When Mg2Mn2S3Te in #6 is calculated with DFT-LDA, the largest spin moment on one atom is 3.398 μB. When Ca3SeC3 in P-6m2 (-2.25% uniaxial strain along [0001]) is calculated with SG4, the lowest optical phonon at the zone centre (negative if imaginary) is 78.53 cm⁻¹. We ran PET-OMat-S (machine-learned potential) on CaZrN2 in #166 (at 3 GPa) and found that its volume is 13.2 Å³/atom. We ran r2SCAN meta-GGA on Ta2Nb2Pt in Cm (+3.6% uniaxial strain along [010]) and found that its lowest optical phonon at the zone centre (negative if imaginary) is 92.82 cm⁻¹. When La2Pt4ZnAg3 in #21 (+2% biaxial strain in the (100) plane) is calculated with DFT (PBEsol) (remark: without LO-TO splitting), the highest zone-center phonon is 188 cm-1. We ran rVV10 on SrGaH5 in #4 and found that its computed smallest direct gap is 3.313 eV. When La2IrTe in #166 is calculated with DFT (PBEsol) (remark: without LO-TO splitting), the highest zone-center phonon is 150 cm-1. We ran DFT (PBEsol) on KSr2O6I in #148 and found that its computed smallest direct gap is 3.113 eV. When B2NP in #115 is calculated with PET-OMat-S (machine-learned potential), the lowest optical phonon at the zone centre (negative if imaginary) is 254.3 cm⁻¹. When SnPbSi6 in P-42m is calculated with GFN1-xTB (tight binding) (remark: without LO-TO splitting), the highest zone-center phonon is 426 cm-1. We ran DFT (PBEsol) on YSbO4 in #141 and found that its shear modulus (Hill average) is 45.76 GPa, its Young's modulus (Hill average) is 122.8 GPa, its elastic constant C11 is 215.8 GPa, its elastic constant C12 is 55.91 GPa and its elastic constant C13 is 91.13 GPa. When Rb2LaBiTe2S2 in #10 is calculated with r2SCAN meta-GGA, the volume is 35.7 Å³/atom. When HgZn3Se2Te2 in #156 is calculated with M06-SX, the computed band gap is 0.54 eV. When B3 magnesium sulfide is calculated with PET-OMAD-S (machine-learned potential) (remark: without LO-TO splitting), the highest zone-center phonon is 330 cm-1. Experiment gives MgS (Fm-3m) a highest zone-centre phonon of 240 cm⁻¹ (infrared spectroscopy). When Rh3Ir in #221 (+1.5% uniaxial strain along [001]) is calculated with GAM (remark: without LO-TO splitting), the highest zone-center phonon is 238 cm-1. When Sc6Co2Ni3Pt in #107 is calculated with PET-OMat-S (machine-learned potential), the shear modulus (Hill average) is 40.66 GPa, the Young's modulus (Hill average) is 108.8 GPa, the highest zone-centre vibration of the computed cell is 266.0 cm⁻¹, the energy of mixing from Sc3CoNi2 and Sc3CoPt2 in the P4/mmm structure is -4.421 meV/atom, the Poisson's ratio (Hill average) is 0.338 and the longitudinal speed of sound in a polycrystal is 5.038 km/s.